Calculated properties

AgCuAl2O4 (P-6m2), -3.6% biaxial strain in the (0001) plane | MACE-MPA-0 (machine-learned potential) | volume 10 Å³ per atom
monoclinic Au3Ag2 (C2/m), (001)-plane biaxial strain: +1.2% | r²SCAN | volume 18 Å³ per atom
Ba6NaCd2In3 (Immm), +1% biaxial strain in the (010) plane | GGA-PBEsol | volume 37 Å³ per atom
rhombohedral ordered Mg0.4Hg0.6Se0.2Te0.8 (R3m) | GGA-PBEsol | volume 33 Å³ per atom
RbZnAs (P-6m2) | LDA | volume 27 Å³ per atom
AgAlSiS4 (I-4) | PET-MAD-S 1.6+D3(BJ) (machine-learned potential) | volume 21 Å³ per atom
tetragonal MgNbSb (P4/nmm) | HSE | volume 21 Å³ per atom
PtCoO2 (R-3m) | OFR2 | volume 10 Å³ per atom
orthorhombic BaZnGe (Cmcm) | HISS | volume 28 Å³ per atom; vs expt.: BaZnGe (P63/mmc): volume 27.68 Å³/atom (diffraction)
trigonal Mg2SrO3 (P-3m1) | mBEEF | volume 12 Å³ per atom
Ba4AsCl5 (Immm) | GGA-PBEsol | volume 35 Å³ per atom
tetragonal CaRuZn2 (P4/mmm) | HSE12+SOC | volume 17 Å³ per atom